Computed values

Crystal & Space group & Functional & Result & measured \\
\hline
monoclinic TaNi3 & - & OFR2 & lattice parameter a 4.485 angstrom; lattice parameter b 5.062 angstrom; c-axis length 8.536 angstrom; lattice angle β 100.82 deg & a = 4.532, b = 5.125, c = 8.632 Å (quoted cell, on the paper's own axes) \\
tetragonal CaWO4 & - & MS2 & lattice parameter a 5.244 angstrom; c-axis length 11.337 angstrom & a = 5.242, c = 11.372 Å (scheelite, 298 K, X-ray diffraction) \\
AlTi4N3 & P63/mmc & B3LYP & lattice parameter a 2.996 angstrom; c-axis length 23.398 angstrom & a = 2.988 Å (hexagonal) \\
rock-salt LaN & - & HSE06 & lattice parameter a 5.285 angstrom & a = 5.3 Å (NaCl type) \\
CdI2-type FeI2 & - & r2SCANh & lattice parameter a 4.072 angstrom; c-axis length 7.059 angstrom & a = 4.04, c = 6.75 Å (CdI2 type) \\
δ-TaN & Fm-3m & HSE06 & lattice parameter a 4.381 angstrom & a = 4.336 Å (δ, fcc) \\
Th2S3 & Pnma & rVV10 & lattice parameter a 10.974 angstrom; lattice parameter b 3.963 angstrom; c-axis length 11.076 angstrom & a = 10.99, b = 3.96, c = 10.85 Å (diffraction, on the paper's own axes) \\
Mn4Nb2O9 & P-3c1 & r2SCANh & lattice parameter a 5.294 angstrom; c-axis length 14.266 angstrom & a = 5.329, c = 14.315 Å (diffraction) \\
LaIr3 & R-3m & revPBE & lattice parameter a 5.434 angstrom; c-axis length 26.793 angstrom & a = 5.32, c = 26.34 Å (rhombohedral PuNi3 type, hexagonal setting, diffraction) \\
Nd2Te3 & Pnma & revTPSS & lattice parameter a 12.308 angstrom; lattice parameter b 4.402 angstrom; c-axis length 11.864 angstrom & a = 12.186, b = 4.387, c = 11.869 Å (153 K, diffraction, on the paper's own axes) \\
Zr2Ga & I4/mcm & revPBE+D3 & lattice parameter a 6.595 angstrom; c-axis length 5.365 angstrom & a = 6.708, c = 5.437 Å (diffraction) \\
Ga4SnS7 & Pc & r2SCAN+D3 & lattice parameter a 7.264 angstrom; lattice parameter b 6.358 angstrom; c-axis length 12.417 angstrom; lattice angle β 106.55 deg & a = 7.269, b = 6.361, c = 12.408 Å (293 K, X-ray diffraction, on the paper's own axes) \\
SrB4O7 & Pmn21 & rev-vdW-DF2 & lattice parameter a 10.736 angstrom; lattice parameter b 4.439 angstrom; c-axis length 4.250 angstrom & a = 10.724, b = 4.447, c = 4.239 Å (diffraction, on the paper's own axes) \\
MnSn2 & I4/mcm & r2SCAN+D3 & lattice parameter a 6.681 angstrom; c-axis length 5.527 angstrom & a = 6.65, c = 5.43 Å (CuAl2 type (C16)) \\
OsSe2 & Pa-3 & PBE & lattice parameter a 6.011 angstrom & a = 5.945 Å (pyrite type) \\
Ag2PdO2 & Immm & optB88-vdW & lattice parameter a 3.033 angstrom; lattice parameter b 4.578 angstrom; c-axis length 10.049 angstrom & a = 3.008 Å (X-ray powder diffraction, on the paper's own axes) \\
BeBr2 & Ibam & vdW-DF-cx & lattice parameter a 5.562 angstrom; lattice parameter b 10.510 angstrom; c-axis length 5.540 angstrom & a = 5.569, b = 10.405, c = 5.543 Å (diffraction, on the paper's own axes) \\
matlockite-type BaClF & - & AM05 & lattice parameter a 4.382 angstrom; c-axis length 7.231 angstrom & a = 4.391 Å (PbFCl type) \\
D022 TaAl3 & I4/mmm & HSEsol & lattice parameter a 3.815 angstrom; c-axis length 8.483 angstrom & a = 5.433 Å (D0_22, enlarged cell, a is sqrt2 times conventional) \\
YRh2 & Fd-3m & LDA & lattice parameter a 7.382 angstrom & a = 7.488 Å (diffraction) \\
Mn3Si & Fm-3m & AM05 & lattice parameter a 5.540 angstrom & a = 5.722 Å (DO3) \\
calcite-type GaBO3 & R-3c & vdW-DF3-opt2 & lattice parameter a 4.607 angstrom; c-axis length 14.239 angstrom & a = 4.571, c = 14.192 Å (single crystal, 293 K, single-crystal X-ray diffraction) \\
rhombohedral B4C & - & LDA & lattice parameter a 5.575 angstrom; c-axis length 11.966 angstrom & a = 5.61, c = 12.14 Å (hR15) \\
L12 ThRh3 & - & r2SCAN-L & lattice parameter a 4.134 angstrom & a = 4.148 Å (L1_2) \\
NbIr & P4/mmm & revPBE+D3 & lattice parameter a 2.826 angstrom; c-axis length 3.841 angstrom & a = 2.85, c = 3.861 Å (diffraction) \\
Ca5(PO4)3F & P63/m & rev-vdW-DF2 & lattice parameter a 9.381 angstrom; c-axis length 6.867 angstrom & a = 9.368, c = 6.884 Å (fluorapatite, 298 K, X-ray diffraction) \\
fluorite-type SrCl2 & Fm-3m & r2SCAN0 & lattice parameter a 6.979 angstrom & a = 6.977 Å (fluorite type) \\
Si & - & OFR2 & lattice parameter a 5.429 angstrom & a = 5.43 Å (face-centred cubic) \\
HfRh3 & Pm-3m & SCAN & lattice parameter a 3.892 angstrom & a = 3.911 Å (Cu3Au type) \\
InTe & Fm-3m & r2SCAN0 & lattice parameter a 6.201 angstrom & a = 6.154 Å (NaCl type, metastable, retained from high pressure, X-ray powder diffraction) \\
K2Au2SnS4 & P-1 & vdW-DF-cx & lattice parameter a 7.217 angstrom; lattice parameter b 8.194 angstrom; c-axis length 9.116 angstrom; lattice angle α 72.09 deg; lattice angle β 82.77 deg; angle between the a and b axes 69.21 deg & - \\
RuSe2 & Pa-3 & r2SCAN+D4 & lattice parameter a 5.953 angstrom & a = 5.92 Å (C2 (pyrite type)) \\